Computed values

Formula; Space group; System; Method; Computed band gap [eV]; experiment
AlBN2; P-4m2; +1% biaxial strain in the (001) plane; DD-r2SCANH; 4.79; -
PbSn3Se2S2; Cmmm; -; LDA (VWN); 0.00; -
CuNbO₃; No. 12; -; HSE; 2.21; band gap = 1.89 eV (powder, diffuse reflectance)
Be₂Mg₂Se₃Te; No. 160; -; r2SCAN+SOC; 1.43; -
Mo4Al; I4/m; -; HISS; 0.00; -
RbAuC₂; No. 123; in the unit cell of KAuC₂; GGA-PBEsol; 1.74; -
ScHBrI; P63mc; -; DD-PBE0; 3.44; -
In2Al4P3As3; P3m1; +1% biaxial strain in the (0001) plane; HSE; 1.47; -
Ga₃NPAs; No. 44; in the unit cell of Al₃NPAs; GGA-PBEsol; 0.00; -
BaAs2Bi; C2/m; -; r²SCAN; 0.24; -
Al₂TeSe; No. 187; -; DD-RSH-CAM; 1.98; -
CdHgZn₂S₄; No. 8; under 2 GPa; optB88-vdW+U; 1.10; -
Al₃BP₄; No. 38; in the unit cell of Ga₃BP₄; HISS; 2.01; -
HfNb₂N; No. 129; +1% biaxial strain parallel to (001); HSE; 0.00; -
AgIn₂Sb; No. 8; -; LDA; 0.00; -
SbSeS; No. 8; -; HSE06+D3(BJ); 1.45; -